1. PtV5 [Cmmm]: r2SCAN minimum optical phonon frequency ω_min at the Γ point (imaginary modes negative) 155.7 cm-1
2. ordered Zr0.5Ti0.5S2 [P-1]: LDA (remark: doubtful: the gap is so narrow that the bands may be crossed or inverted) calculated band gap 0.05 eV
3. Al2CuNiIr2Ti2 [P-4m2]: LDA calculated band gap 0.00 eV
4. PtBaSi3 [I4mm]: HSE06 enthalpy of formation -0.66 eV per atom
5. TaW4Mo [P-3m1]: BLYP enthalpy of formation -0.07 eV per atom
6. NbZr2TiN4 [Pmm2]: r2SCAN ρ 7.126 g cm⁻³, average distance from each atom to its closest neighbor 2.207 Å, length of lattice vector a 3.069 Å, b 5.414 Å, c lattice constant 5.319 Å, average distance from the Nb site to its 6 nearest neighbors 2.201 Å
7. VPO5 [P4/nmm]: HSE06+D3 atomic volume 11.8 Å3/atom [measured: VPO5 (Pnma): volume 11.87 Å³/atom (diffraction)]
8. GaNbHf2 [P4/mmm]: rSCAN atomic volume 19.0 Å3/atom
9. ordered SrTe0.4S0.4Se0.2 [C2/m]: r2SCAN atomic volume 32.1 Å3/atom
10. CoB [Cmcm]: r2SCAN resistivity ρ at 300 K 13.8 micro-ohm cm [measured: CoB (Pnma): resistivity 76 μΩ cm (298 K)]
11. GaCu2TiLa [I-4m2]: LDA average DOS within approximately ±0.2 eV of the Fermi level 0.873 states/eV per atom
12. rock-salt BP: TASK average DOS within approximately ±0.2 eV of the Fermi level 0.326 states/eV per atom, mean Fermi speed 12.59 10⁵ m/s